Task: estimate the SevenNet-l3i5 (machine-learned potential) result for B4 Re1 U1 in Cmmm, #65.
Answer: formation energy -0.53 eV per atom

Q: What does r2SCAN give for Mg3Pt2Sn4 in C2/m?
A: The density is 8.262 g/cm³, the mean nearest-neighbour distance is 2.765 Å, the lattice parameter a is 10.06 Å, the cell length b is 4.998 Å, the unit-cell parameter c is 8.478 Å and the β (conventional cell) is 117.8 deg.

Q: What does r2SCAN+rVV10 give for Ag5 Co1 in Cmmm, #65 (remark: not the ground state)?
A: The calculated electronic band gap is 0.00 eV.

In the lab, unstrained Ca1 Ir1 O3 (Cmcm) shows a volume of 11.34 Å³/atom (diffraction).
Task: estimate the CHGNet 0.3.0 (machine-learned potential) result for Ca1 Ir1 O3 in P6322, #182 (+0.5% (0001) biaxial strain).
Answer: volume per atom 14.1 Å³ per atom

Q: What does r2SCAN give for Ga3Al3N4As2 in P3m1 (on the lattice of Ga3Al3N4P2)?
A: The mean nearest-neighbour distance is 1.997 Å and the mean distance between the arsenic site and the 4 closest atoms is 2.304 Å.

Q: What does PBE0 give for Si3As4 in P-43m?
A: The calculated electronic band gap is 1.65 eV.

Task: estimate the GFN1-xTB (tight binding) result for Ga1 In4 N6 Y1 in P3, #143.
Answer: bulk modulus K 56 GPa

As measured, GaTe (monoclinic, C2/m) has a Debye temperature of 158 K.
Task: estimate the MACE-MPA-0 (machine-learned potential) result for rocksalt GaTe in Fm-3m, #225.
Answer: vL (polycrystal) 3.556 km/s, transverse sound velocity vt of the polycrystalline aggregate 1.908 km/s and elastic Debye temperature θD 214.2 K